compound  space group  system  theory  remark  result  measured
InSbSnS  R3m  (11-20) surface, 9.5 Å film  optB86b-vdW  doubtful: it includes the strain energy of another functional's geometry  surface energy 0.39 J/m2  -
HfNb3V2N6  P3m1  Ti incorporated on the Hf sublattice (Ti_Hf), 1 in 4  PBEsol  -  density of states within about 0.4 eV of the Fermi level 0.348 states/eV per atom  -
CuAuBi2Te6  Cm  -  r²SCAN  -  energy of formation -0.10 eV/atom  -
AsSe2  C2/m  2D slab, 2 layers  rVV10  -  electron affinity 4.52 eV  -
Ti3Nb3Ge4  Amm2  neutral Ge monovacancy (VGe) (site 2 of 3), 40-atom cell  PBEsol  -  density of states within about 0.4 eV of the Fermi level 0.536 states/eV per atom  -
WPt5Zn4  P4/mmm  -  HSE06  doubtful: it includes the strain energy of another functional's geometry  energy of formation -0.62 eV/atom  -
Nb5AlSn2  I4/mcm  (101) facet, 11.6 Å film  PBEsol  -  density of states within about 0.2 eV of the Fermi level 0.753 states/eV per atom  -
Sc2Pt5Zn  Pbam  (100) facet, 11.1 Å film  HSE06  -  density of states within about 0.2 eV of the Fermi level 0.232 states/eV per atom  -
Ti2Ge  P6_3/mmc  (11-20) facet, 13.4 Å film  HSE06  -  computed band gap 0.00 eV  -
Sr4RhAg2  -  film, in (110) orientation,, about 13 Å thick (on the ordered crystal's own axes), with Ca for the outermost Sr  r²SCAN  -  work function 2.78 eV  -
Pt4Ag5  I4/mmm  -  r2SCAN+SOC  -  density of states within about 0.4 eV of the Fermi level 0.604 states/eV per atom  -
K2HfF6  P-62m  -  HSE06  -  computed band gap 9.34 eV  -
Ag2Ga  P-62m  -  r²SCAN  -  density 9.426 g/cm³; mean distance to the nearest neighbour 2.738 Å; mean distance from Ga to its 11 nearest neighbours 2.821 Å  -
HfZr2Ga2  P4/mbm  (100) facet, 10.8 Å film  MS-PBEl  -  work function 3.60 eV  -
WSnS2Se2  P-6m2  -  HSE06+D3(BJ)  -  density of states within about 0.4 eV of the Fermi level 0.175 states/eV per atom  -
CsAgO  I4/mmm  neutral Cs monovacancy (VCs), 36-atom cell  r²SCAN  -  mean outward shift of the defect site's first shell of neighbours 0.222 Å; largest shift of a host atom 0.265 Å  -
Pd6Ag2B  Fm-3m  (111) facet, 13.9 Å film  r2SCAN+SOC  -  work function 4.84 eV  -
SmOF  Pnma  (001) facet, 3.4 Å film  MACE-MPA-0+D3(BJ) (machine-learned potential)  -  surface energy 0.82 J/m2  -
AgBrCl  Cm  -  r2SCAN+D3(BJ)  -  lattice constant a 7.333 Å; lattice constant b 3.650 Å; lattice constant c 6.738 Å; density 4.822 g/cm³; mean distance to the nearest neighbour 2.514 Å; β of the conventional cell 121.5 °  -
MnRhSi  Pnma  -  PBEsol  -  lattice constant a 5.850 Å; lattice constant b 3.775 Å; lattice constant c 7.177 Å  -
Sr3SeTe2  Immm  (001) facet, 13.8 Å film  r²SCAN  -  electron affinity 2.62 eV  -
Ta2Rh2In  I4/mmm  (101) facet, 9.3 Å film  TM  -  computed band gap 0.00 eV  -
FePd3  R-3m  (11-20) facet, 5.4 Å film  r²SCAN  -  mean distance to the nearest neighbour 2.551 Å; distance between the film's outermost nuclei 4.028 Å; shortest distance between two atoms 2.469 Å  -
Zr6AgIn  Pm-3  neutral Zr monovacancy (VZr), 32-atom cell, from the pure elements  HSE06  doubtful: it includes the strain energy of another functional's geometry  defect formation energy 2.52 eV  -
ordered ZnSe0.5Te0.5  I-42d  (110) facet, 18.6 Å film  PBEsol  -  computed band gap 1.52 eV  bulk ZnSe0.5Te0.5 (alloy, F-43m): band gap = 2.3 eV
Ta2S5  C2/c  -  PBEsol  -  hole mass (harmonic mean over directions) 0.233 m_e  -
HfZr2S3Se3  R3  -  PET-OMAD-S+D3(BJ) (machine-learned potential)  without LO-TO splitting  top optical phonon 317 cm-1  -
Cs2TaBr6  Fm-3m  neutral Ta self-interstitial (Ta_i), 36-atom cell, from the pure elements  LDA  doubtful: it includes the strain energy of another functional's geometry  defect formation energy 2.70 eV  -
ZrTa5Ru6  P2/m  -  PBEsol  without LO-TO splitting  top optical phonon 263 cm-1  -
Pb2SO4F2  C2/c  Se incorporated on the F sublattice (SeF), 1 in 8  HSE06  -  lattice constant a 14.82 Å; lattice constant b 4.617 Å; lattice constant c 8.796 Å; mean distance from the doped site to its 4 nearest neighbours 2.967 Å; change in volume per atom 8.909 %  -
TeO2  Fdd2  -  SevenNet-l3i5 (machine-learned potential)  -  energy of formation -1.00 eV/atom  TeO2 (P43212): formation enthalpy = -322.7 kJ/mol, or -1.115 eV/atom (298.15 K)
InGaSSe2  R3m  -  PET-OMat-S+D3(BJ) (machine-learned potential)  -  energy of formation -0.61 eV/atom  -